DFT results

Zr₉C₂N₄ (P3̄c1) by r²SCAN → cell volume per atom 14.8 Å^3/atom
MgYb₂Se₄ spinel by r²SCAN+rVV10 → cell volume per atom 27.0 Å^3/atom
PtCd₂O₄ (Pbam) by r²SCAN → cell volume per atom 12.2 Å^3/atom
NiSr₂Ba₆ (Fm3̄m) by r²SCAN → cell volume per atom 57.4 Å^3/atom
GaPtEu (Pnma) by r²SCAN → cell volume per atom 20.7 Å^3/atom
AuAg₄Ba₇ (Cm) by r²SCAN → cell volume per atom 43.2 Å^3/atom
ScLiRb₂F₆ (Fm3̄m) by r²SCAN → cell volume per atom 14.3 Å^3/atom
Sn₄AgSe₈ (R3̄m) by r²SCAN+rVV10 → cell volume per atom 25.9 Å^3/atom
dihydroxyaluminum sodium carbonate (NaAl(CO₃)(OH)₂) (Imma) by r²SCAN → cell volume per atom 9.7 Å^3/atom; vs measured: volume = 9.84 Å³/atom (diffraction)
Ni₄Ti₂HfAs₄ (Pm) by r²SCAN → cell volume per atom 15.0 Å^3/atom
NpMgSr₂S₅ (Cmc2₁) by r²SCAN → cell volume per atom 24.4 Å^3/atom
Cu₅Pd₆As (Immm) by r²SCAN → cell volume per atom 13.5 Å^3/atom
NiCuBiO₄ (Imma) by r²SCAN+U → cell volume per atom 12.3 Å^3/atom
Rh₃Ru (Pm3̄m) by r²SCAN → cell volume per atom 13.7 Å^3/atom
Ga₃Zn₄Ba₂Ge (P4̄m2) by r²SCAN → cell volume per atom 21.9 Å^3/atom
RhNi₂Mg₃ (P3̄m1) by r²SCAN → cell volume per atom 14.0 Å^3/atom